Computed values

Measurements on Cu3KS2 (C2/m) find a band gap of 1.46 eV (powder, UV-vis absorption).
Q: What does DFT-PBEsol give for Cu3KS2 [C2/m]?
A: The calculated widest DOS gap near the Fermi level E_F is 0.458 eV and the calculated occupied-unoccupied gap is 0.458 eV.

Q: What does DFT-PBE give for ordered La2Hf1.5Zr0.5O7 [R-3m]?
A: The harmonic mean of the directional hole effective masses is 0.765 mₑ, the shear modulus (VRH average) is 86.37 GPa, the VRH-averaged elastic modulus E is 219.6 GPa, the highest Γ-point phonon frequency of the simulation cell is 726.8 1/cm, the alloy formation enthalpy from the Fd-3m parent compounds La2Zr2O7 and La2Hf2O7 is 0.114 meV atom⁻¹ and the isotropic Poisson ratio (VRH) is 0.271.